Simulation summary

Task: estimate the r2SCAN+D4 result for IMoS (F-43m).
Answer: calculated band gap 1.13 eV

Q: What does DFT-HSE06 give for ZnGeN2 (P-42c)?
A: The calculated band gap is 2.66 eV.
Measurements on ZnGeN2 (Pna21) find a band gap of 3.2 eV (powder, diffuse reflectance at room temperature).

Task: estimate the DD-r2SCANH with spin-orbit coupling result for NaZn(CO3)(OH) (Pc).
Answer: calculated band gap 8.17 eV

Task: estimate the DFT-r2SCAN result for Li2EuGe (Fm-3m).
Answer: calculated band gap 0.00 eV

Q: What does DFT-r2SCAN give for BOs2Ta (Cmcm)?
A: The calculated band gap is 0.00 eV.

Q: What does DFT-r2SCAN give for FeLiO4V (Cmcm)?
A: The calculated band gap is 0.63 eV.

Q: What does DFT-r2SCAN give for GdHg (Pm-3m)?
A: The calculated band gap is 0.00 eV.

Q: What does r2SCAN+D4 give for (H3O)Cl3 (Cm)?
A: The calculated band gap is 2.82 eV.